DFT results

compound  symmetry  case  method  remark  result  expt.
SnCaF$_6$  R$\bar{3}$, rhombohedral  -  r2SCAN+rVV10, averaged at 300 K  -  direction-averaged hole mass 18.84 m₀  -
Ag$_4$NiO  R3m, rhombohedral  -  r²SCAN  -  elastic shear modulus 31 GPa; modulus of elasticity 84 GPa  -
B$_6$AsP$_5$  C222, orthorhombic  -  an optimally tuned hybrid with spin-orbit coupling  -  theoretical band gap E$_g$ 1.98 eV  -
HgF$_2$·H$_2$O  P2$_1$/c, monoclinic  -  r²SCAN  -  formation energy from the elements -1.31 eV per atom  -
AsS$_2$  P2$_1$, monoclinic  -  r2SCAN+rVV10  -  formation energy from the elements -0.12 eV per atom  -
Sn$_{23}$Sr$_7$Sb$_2$O$_{32}$ (001) surface  P1, triclinic  -  r²SCAN  -  surface energy 0.44 J m⁻²  -
Bi4Si3O12  I-43d  -  r²SCAN  -  theoretical smallest valence-to-conduction band separation at the same k-point 4.63 eV  optical gap 4.35 eV (single crystal, transmission cut-off wavelength)
TlSbO$_3$  Fd$\bar{3}$m, cubic  -  HSE  -  theoretical smallest valence-to-conduction band separation at the same k-point 1.30 eV  -
K2AcF5  Cmcm  -  r²SCAN  -  elastic shear modulus 11 GPa; modulus of elasticity 28 GPa  -
dolomite-type CaSnB$_2$O$_6$  -  -  r²SCAN  -  formation energy ΔE$_{cp}$ relative to the most competing phases -16 meV per atom  -
Sr3Ga3TaSi2O14  P321  -  HSE  -  theoretical band gap E$_g$ 5.81 eV  -
8H-carborundum  -  -  HSE  -  theoretical band gap E$_g$ 2.66 eV  band gap 2.86 eV (8H, indirect, exciton gap)
SrAg4PdAl4Si4O18  I41/amd  -  HSE  -  theoretical smallest valence-to-conduction band separation at the same k-point 3.47 eV  -
Ag2CuSbSe4  I-42m  (102) surface  RPBE  relaxed again to a volume 10% larger than its try's  RPBE adsorption energy of H -0.27 eV; *CO adsorption energy ΔE from RPBE -0.52 eV; H adsorption energy minus CO adsorption energy (RPBE) 0.25 eV  -
Ca2AlNbO6  R3  -  r²SCAN  -  formation energy from the elements -3.20 eV per atom  -
Sn$_4$GaMg$_2$Cu$_9$Te$_{16}$  P$\bar{4}$2m, tetragonal  -  r2SCAN+rVV10  -  formation energy from the elements -0.26 eV per atom  -